Simulation summary

Calculations on tetragonal Ba2SnTiO6 (P4/mmm, no. 123) with AM05 yield a computed band gap of 1.9 eV.
Calculations on Na3CoF6 (Fm-3m) with DFT (PBEsol) yield a computed band gap of 0.0 eV.
Calculations on TiNbSi4 (F222) with r2SCAN meta-GGA yield a computed band gap of 0.0 eV.
With HSE06@PBE, we obtain for monoclinic LiInW2O8 (P2, no. 3) a computed band gap of 4.6 eV.
Calculations on sinoite (Si2N2O) with HSE06@PBE yield a computed band gap of 6.4 eV.
With optB88-vdW, we obtain for Sb4SeSTe4 (Pm) a computed band gap of 0.2 eV.
Calculations on the (110) surface of zinc-blende BSb (7.5 Å film) with DFT (PBEsol) yield a computed band gap of 0.2 eV.
With r2SCAN meta-GGA, we obtain for rhombohedral ordered InP0.4As0.6 (R3m, no. 160) a computed band gap of 0.2 eV. In experiments on InP0.4As0.6 (alloy, F-43m), the band gap is 0.79 eV (film, 77 K, photoluminescence).
With r²SCAN0, we obtain for antiperovskite Sr3NSb a computed band gap of 1.9 eV. Experiment gives it a band gap of 1.15 eV (powder, diffuse reflectance).
With PBE0@PBE, we obtain for the (010) surface of orthorhombic Ta2O5 (Cmmm, no. 65) (19.4 Å film) a computed band gap of 3.5 eV. When bulk Ta2O5 (phase not stated) is measured, the band gap is 4.0 eV (approximate).
Calculations on rhombohedral PbScAlSnO6 (R3, no. 146) with HSE06 hybrid DFT yield a computed band gap of 3.6 eV.
Calculations on orthorhombic GeSe with DFT-LDA yield a computed band gap of 0.6 eV. Experiment gives it a band gap of 1.1 eV (orthorhombic, indirect).